DFT results

monoclinic FeCo3Si2 (Cm, no. 8), ordered, space group Cm, 38% unlike pairs by PET-OMat-S (machine-learned potential) → heat of formation -0.4 eV atom⁻¹
rhombohedral N (R-3c, no. 167), +2.4% shear deformation between [1-100] and [11-20] by DD-RSH-CAM → calculated band gap 14.9 eV [lab value: N2 (Pa-3): optical gap = 8.5 eV (film, 6 K, VUV absorption)]